compound, space group, system, lab value, method, remark, result
Al₂LiNaO₄, "Pc, no. 7", -2% (100) biaxial strain, -, MACE-MPA-0 (machine-learned potential), -, strain energy Es 4.799 meV atom⁻¹; average in-plane stress (tensile positive) -3.458 GPa
cubic strontium titanate, -, -, "band gap = 3.2 eV (powder, photoelectrochemical photocurrent spectrum)", PBE, -, theoretical band gap Eg 1.8 eV
RbInZr2O6, I-42m, -, -, revPBE, -, volume per atom 14 Å^3/atom
Re₃As₂S₃, "P6̄2m, no. 189", -, -, PBEsol, -, volume per atom 16 Å^3/atom
ordered CoP₀.₅As₀.₅, "Pmc2₁, no. 26", -3.6% (001) biaxial strain, -, PBE, -, average DOS within approximately ±0.2 eV of the Fermi level 0.454 states/eV per atom
NbAsO5, P4/nmm, -, -, MACE-MPA-0 (machine-learned potential), -, enthalpy of formation -2.0 eV/atom
cubic perovskite lanthanum manganite, -, at p = 9 GPa, LaMnO3 (Pnma) at ambient pressure: volume = 12.14 Å³/atom (diffraction), CHGNet 0.3.0 (machine-learned potential), -, volume per atom 12 Å^3/atom
WMoSSe3, P3m1, "+1.6% uniaxial strain along [11-20], other dimensions held", -, PBE+D3(BJ), -, mean nearest-neighbour distance 2.489 Å; minimum first-shell distance around S 2.412 Å; distance from S to its farthest first-shell neighbor 2.429 Å
hexagonal chromium disilicide, -, [0001] axis strained uniaxially by +2.4%, unstrained CrSi2 (P6422): volume = 12.02 Å³/atom (diffraction), r2SCAN, -, volume per atom 12 Å^3/atom
Sb2Se2Te, R3m, +1% biaxial strain in the (0001) plane, -, PBE+D3(BJ), -, lowest zone-center optical phonon frequency (negative if imaginary) 50.60 cm⁻¹
GeTiO4, P-6m2, -, -, PBEsol, -, enthalpy of formation -2.3 eV/atom
BST50, "R3m, no. 160", -1.6% (0001) biaxial strain, -, PBE, -, strain along the (0001) plane normal 0.614 %
AlBe₂N₂Cl, "P6̄m2, no. 187", -, -, SevenNet-l3i5+D3(BJ) (machine-learned potential), -, volume per atom 9 Å^3/atom
nickel dioxide, -, "atomically thin sheet, biaxial strain ε∥ = -1.5%", -, PW91, without LO-TO splitting, highest Γ-point phonon frequency 657 cm⁻¹
CrV₂Mg₂O₈, "Cmce, no. 64", -, -, PBE+U, -, largest local spin magnetic moment μ_spin 3.570 μB
ZnHgSSe, "R3m, no. 160", -, -, HSE06@PBE, -, theoretical band gap Eg 1.2 eV
Zr2HF, P-4m2, at 6 GPa, -, PBE, -, unit cell dimension a 3.189 Å; density ρ 6.080 g cm⁻³; mean nearest-neighbour distance 2.038 Å; average distance from the Zr site to its 2 nearest neighbors 1.975 Å
Ag3In3Sn2, Pmm2, at 1 GPa, -, PET-OMAD-S (machine-learned potential), -, volume per atom 22 Å^3/atom
GeHf₅N₈, "I4̄, no. 82", -, -, rev-vdW-DF2, -, electron effective mass m* 0.67 mₑ
palladium(II) selenide, "P4₂/mmc, no. 131", -, -, PBEsol, -, elastic constant C13 102.2 GPa; elastic constant C33 192.5 GPa; elastic constant C44 7.71 GPa; Voigt-Reuss-Hill Poisson ratio ν_VRH 0.436; longitudinal sound speed in the polycrystalline material 3.834 km/s; transverse sound velocity vt of the polycrystalline aggregate 1.286 km/s
HfSi₃O₈, "Immm, no. 71", -, -, PBEsol, -, enthalpy of formation -2.9 eV/atom
Mg2Pb2SeTe3, Fmm2, on the lattice of Mg2Cd2SeTe3, -, r2SCAN, -, mean nearest-neighbour distance 2.653 Å; average distance from the Pb site to its 4 nearest neighbors 2.963 Å
indium monotelluride, "P6₃/mmc, no. 194", -, -, PBE, doubtful, average DOS within approximately ±0.2 eV of the Fermi level 0.543 states/eV per atom; mean magnitude of the group velocity on the Fermi surface 4.920 10⁵ m/s
ordered W₀.₂₅Mo₀.₇₅N, "P6̄m2, no. 187", -, -, MACE-MPA-0 (machine-learned potential), -, Hill shear modulus 210.5 GPa; Hill-averaged Young's modulus 542.7 GPa; elastic constant C11 693.8 GPa; elastic constant C12 308.3 GPa; elastic constant C13 249.1 GPa; elastic constant C33 870.8 GPa